DFT results

crystal	space group	system	functional	result	measured
14H-PbI2	P3m1	sheet, 1 layer	DFT-LDA	calculated Eg (direct) 2.784 eV	PbI2 (R-3m): band gap 2.8 eV (film, 2 layers, scanning tunnelling spectroscopy)
BaLaAu4(100) surface	I-4m2, #119	6.3 Å film	GGA-PBEsol	WF 3.34 eV	-
BaPtAuBiSb	P21/m, #11	-	GGA-PBEsol	atomic volume 25.6 Å³ per atom	-
Rh3Pd	I4/mmm	(100) surface, 5.7 Å film	r2SCAN meta-GGA	surface energy per unit area 2.30 J/m2	-
RhGa4	P-421c	-	optB88-vdW	N(E) within ~0.2 eV of EF 0.286 states/eV per atom	-
Mg4HfAg5(101) surface	P4/mmm, #123	6.3 Å film	HSE06 hybrid DFT	WF 3.72 eV	-
AgInSSe	I212121, #24	substitutional Ga impurity at the In site, 1 in 8	HSE06 hybrid DFT	calculated maximum gap around the Fermi energy 1.318 eV; calculated HOMO-LUMO gap 1.318 eV	-
Li2IrSi3	P63/mmc, #194	neutral Si antisite on the Li site, 36-atom cell	HSE06 hybrid DFT	N(E) within ~0.4 eV of EF 0.153 states/eV per atom	-